First-principles data

Within HSE06, Ti2ZrNi4Sb4 (titanium zirconium nickel antimonide) (I-42m) (shear strain of +1.5% between the [100] and [001] directions) is found to have a calculated minimum direct band gap of 1.369 eV, an E_strained − E_unstrained of 0.872 meV per atom and a shear stress component of 0.996 GPa.

In the lab, MgZnO2 (alloy, P63mc) shows a band gap of 4.5 eV (film). MgZnO2 (magnesium zinc oxide) (I41/amd) (-2.25% (001) biaxial strain) was studied in DSH, where its calculated minimum direct band gap equals 5.881 eV.

Within HSE06, Pb3 S2 Se1 (C2/c) (under biaxial strain of -2.4% in the (001) plane, other dimensions fixed) is found to have a calculated minimum direct band gap of 0.641 eV, an E_strained − E_unstrained of 12.81 meV per atom and an average in-plane normal stress (+ tensile, − compressive) of -3.268 GPa.

Cd5 S1 Se2 Te2 (R3m) (same cell size and shape as Hg5SSe2Te2) was studied in r2SCAN, where its calculated minimum direct band gap equals 0.491 eV.